DFT results

Q: What does HSE06+BSE give for BaAl2O4 in Ama2?
A: The 589 nm refractive index with excitonic contributions included is 1.794.
Experimentally, BaAl2O4 (P63) has a refractive index of 1.683 (at 589 nm).

Q: What does DFT (PBEsol) give for CaCrF6 in R-3m?
A: The net magnetic moment μ is 0.25 μ_B/atom.

Task: estimate the DFT (r2SCAN) result for Ga2 S1 Se2 in Imm2, no. 44.
Answer: harmonic mean of the directional hole effective masses 1.115 m₀

Q: What does DFT (r2SCAN) give for Ag1 Pd2 W1 in P4/mmm, no. 123 (under biaxial strain of -0.75% in the (001) plane) (remark: without LO-TO splitting)?
A: The highest phonon wavenumber at q = 0 (without LO–TO splitting) is 210 cm-1.

Task: estimate the DFT (r2SCAN) result for TaCo2Ga in Fm-3m (-2.4% biaxial strain in the (001) plane).
Answer: net magnetic moment μ 0.50 μ_B/atom

Q: What does MS-B86bl give for Cd1 Cl6 Cs1 Ga1 in P312, no. 149 (remark: doubtful)?
A: The harmonic mean of the directional hole effective masses is 4.314 m₀.

Q: What does SevenNet-0 (machine-learned potential) give for Fe1 Ge1 Ru1 Ti1 in F-43m, no. 216?
A: The mean atomic volume is 13.3 Å³/atom.

Q: What does DFT (PBEsol) give for rocksaline MgMoN2 (under biaxial strain of +4.5% in the (10-10) plane)?
A: The mean atomic volume is 10.2 Å³/atom.
Measurements on unstrained MgMoN2 (P63/mmc) find a volume of 9.68 Å³/atom (298 K, diffraction).

Task: estimate the DFT (r2SCAN) result for Al1 Ca1 In1 Te4 in P4/nbm, no. 125.
Answer: density 4.850 g cm⁻³, average nearest-neighbor distance 2.776 Å, cell parameter a 8.200 Å, lattice parameter c 7.050 Å and mean Ca-site bond distance (CN = 8) 3.419 Å

Task: estimate the MS-PBEl result for Hf4 Ni1 Si1 in I422, no. 97 (remark: doubtful: it includes the strain energy of another functional's geometry).
Answer: formation enthalpy -0.48 eV per atom

Task: estimate the r2SCAN+D4 result for BaSrAg2Ga6 in Amm2.
Answer: formation enthalpy -0.39 eV per atom

Q: What does DFT (r2SCAN) give for Sc3CuRh2Ga3 in P-62m?
A: The formation enthalpy is -0.80 eV per atom.

Task: estimate the BEEF-vdW result for Ca1 Ga3 Zn1 in I-4m2, no. 119.
Answer: average DOS within approximately ±0.2 eV of the Fermi level 0.232 states/eV per atom

Task: estimate the hybrid DFT (HSE06) result for ordered Mg1.75Zn0.25Sn in P-43m, no. 215.
Answer: isotropic Poisson ratio (VRH) 0.237, longitudinal sound velocity v_l (polycrystalline) 4.652 km/s, S-wave velocity of the polycrystalline material 2.730 km/s and Debye temperature from elastic constants 306.7 K

Q: What does hybrid DFT (HSE06) give for Al1 W2 in I4/mcm, no. 140 (remark: without LO-TO splitting)?
A: The highest phonon wavenumber at q = 0 (without LO–TO splitting) is 550 cm-1.

Q: What does DFT (r2SCAN) give for strontium hexafluorogermanate (SrGeF6) in Fm-3m, no. 225 (under biaxial strain of +1.2% in the (111) plane) (remark: without LO-TO splitting)?
A: The highest phonon wavenumber at q = 0 (without LO–TO splitting) is 658 cm-1.